Computed values

PBE+D3(BJ) run on monoclinic AgPO₂H₂ (space group C2/m, No. 12) finished: electron effective mass = 0.73 electron masses
PET-OMat-S (machine-learned potential) run on tetragonal sodium tetrafluoroaurate (space group I4/mcm, No. 140) finished: volume = 14.8 Å³ per atom; vs lab value: volume 13.90 Å³/atom (diffraction)
PET-OMAD-S (machine-learned potential) run on hexagonal Ca₅Bi₃ (space group P6₃/mcm, No. 193) finished: shear modulus (Hill average) = 24.07 GPa, Young's modulus (Hill average) = 58.35 GPa, elastic constant C11 = 80.14 GPa, elastic constant C12 = 20.35 GPa, elastic constant C13 = 15.97 GPa, elastic constant C33 = 48.77 GPa
GGA-PBEsol run on orthorhombic BaSrZr₂O₆ (space group Pmm2, No. 25) finished: electron effective mass = 0.57 electron masses
HSE06@PBE run on rhombohedral BaHgSe₂ (space group R3̄m, No. 166) finished: theoretical band gap = 2.76 eV; vs lab value: BaHgSe2 (Pmc21): band gap 1.56 eV (optical diffuse reflectance spectroscopy)
GGA-PBEsol run on rutile germanium dioxide, +1.5% uniaxial strain along [001], other dimensions held finished: energy relative to the unstrained cell = 3.121 meV/atom, uniaxial stress, positive in tension = 7.533 GPa
r²SCAN run on monoclinic LaYNb₂O₈ (space group P2, No. 3), +1.5% biaxial strain in the (100) plane, other dimensions held finished: theoretical smallest direct gap = 4.010 eV
HSE06@PBE run on alpha-PbO2-type tin dioxide (space group Pbcn, No. 60) finished: theoretical band gap = 2.65 eV; vs lab value: SnO2 (Pbcn): band gap 3.74 eV (film, optical transmission)
r²SCAN run on orthorhombic K₂Na₂GeSe₄ (space group Fddd, No. 70) finished: lowest optical phonon at the zone centre (negative if imaginary) = 11.40 cm⁻¹, mean electronic relative permittivity = 3.999, long-wavelength refractive index (mean over directions) = 2.000
GGA-PBE run on Hf2PdPtGeSi (space group Pmm2) finished: volume = 19.1 Å³ per atom
vdW-DF2 run on tetragonal nickel dioxide (space group I4/m, No. 87) finished: volume = 11.6 Å³ per atom
PET-MAD-S 1.6 (machine-learned potential) run on orthorhombic TaTi₃Si₄ (space group Pmmm, No. 47), -3% uniaxial strain along [001] finished: volume = 14.7 Å³ per atom
LDA run on InSbSTe₂, two-dimensional crystal, on the lattice of BiSbSTe2 (remark: doubtful) finished: ionization energy = 5.76 eV
WC run on rhombohedral AlGaO₃ (space group R3c, No. 161), +3.6% biaxial strain in the (0001) plane finished: hole mass (harmonic mean over directions) = 1.528 m_e
WC run on hexagonal Na₂MgSn (space group P6₃/mmc, No. 194), +1% uniaxial strain along [0001] (remark: without LO-TO splitting) finished: highest zone-center phonon = 257 cm⁻¹
optB88-vdW run on β-BiPd, +1.6% biaxial strain in the (100) plane finished: density of states within about 0.4 eV of the Fermi level = 0.451 states/eV per atom
LDA run on triclinic YTaBr₇Cl (space group P1, No. 1), +1.2% biaxial strain in the (100) plane finished: theoretical smallest direct gap = 1.364 eV
HSE run on h-boron nitride (space group P6₃/mmc, No. 194), +3% uniaxial strain along [1-100] finished: theoretical smallest direct gap = 4.704 eV; vs lab value: BN (hexagonal (layered), P63/mmc): smallest direct gap 6.42 eV (film, 300 K, photocurrent excitation spectroscopy)
GGA-PBEsol run on monoclinic GeSi₃ (space group Cm, No. 8) (remark: doubtful) finished: electron effective mass = 0.27 electron masses
PET-OMat-S (machine-learned potential) run on orthorhombic W₃Mo₅N₈ (space group Pmm2, No. 25), Pmm2 order with 56% unlike pairs (remark: without LO-TO splitting) finished: highest zone-center phonon = 607 cm⁻¹
GGA-PBE run on 4H-silicon finished: density = 2.275 g/cm³, mean distance to the nearest neighbour = 2.367 Å, lattice constant a = 3.864 Å, lattice constant c = 12.68 Å, mean distance from the Si site to its 4 nearest neighbours = 2.370 Å; vs lab value: a = 3.837, c = 12.586 Å (4-layer polytype, synchrotron X-ray diffraction); Si (diamond type, Fd-3m): density 2.33 g/cm³
r²SCAN run on monoclinic Pb₃CdSe₄ (space group C2/m, No. 12), -1.5% biaxial strain in the (100) plane finished: lattice constant a = 14.39 Å, lattice constant b = 4.217 Å, lattice constant c = 7.336 Å, density = 7.946 g/cm³, mean distance to the nearest neighbour = 2.939 Å, shortest distance from Se to its first shell of neighbours = 2.875 Å
r²SCAN run on monoclinic Ge₁₁Si (space group Cm, No. 8) (remark: doubtful) finished: electron effective mass = 0.10 electron masses
GGA-PBEsol run on rhombohedral Cd₂SeTe (space group R3̄m, No. 166) finished: density = 7.255 g/cm³, mean distance to the nearest neighbour = 2.878 Å, lattice constant a = 4.089 Å, lattice constant c = 20.46 Å, mean distance from the Cd site to its 6 nearest neighbours = 2.914 Å
PET-OMAD-S (machine-learned potential) run on hexagonal zinc germanium nitride (space group P6̄m2, No. 187) (remark: doubtful: it includes the strain energy of another functional's geometry) finished: formation energy = 0.61 eV per atom
PET-MAD-S 1.6 (machine-learned potential) run on B2NP (space group R3m) finished: volume = 8.8 Å³ per atom
GGA-PBEsol run on monoclinic Mg₃CdO₄ (space group Cm, No. 8) finished: formation energy = -2.26 eV per atom
r²SCAN run on Pb3HfNb2O9 (space group Cmmm) finished: lattice constant a = 5.787 Å, lattice constant b = 17.26 Å, lattice constant c = 4.077 Å, density = 9.215 g/cm³, mean distance to the nearest neighbour = 2.194 Å, shortest distance from Hf to its first shell of neighbours = 2.038 Å
GGA-PBE run on hexagonal VHI (space group P6₃/mmc, No. 194), at 6 GPa finished: lattice constant a = 4.601 Å, lattice constant c = 6.848 Å, density = 4.732 g/cm³, mean distance to the nearest neighbour = 2.027 Å, shortest distance from H to its first shell of neighbours = 1.712 Å, longest distance from H to its first shell of neighbours = 1.712 Å
GGA-PBEsol run on rhombohedral silver (space group R3̄m, No. 166) finished: volume = 16.6 Å³ per atom; vs lab value: Ag (Fm-3m): volume 16.87 Å³/atom (diffraction)
GGA-PBEsol run on TaZr2NbO8 (space group P-4m2) finished: lattice constant a = 3.561 Å, lattice constant c = 10.10 Å, density = 7.572 g/cm³, mean distance to the nearest neighbour = 2.061 Å, shortest distance from Zr to its first shell of neighbours = 2.064 Å, longest distance from Zr to its first shell of neighbours = 2.367 Å
PET-MAD-S 1.6 (machine-learned potential) run on hexagonal MoTiN₂ (space group P6̄m2, No. 187) finished: lowest optical phonon at the zone centre (negative if imaginary) = 192.5 cm⁻¹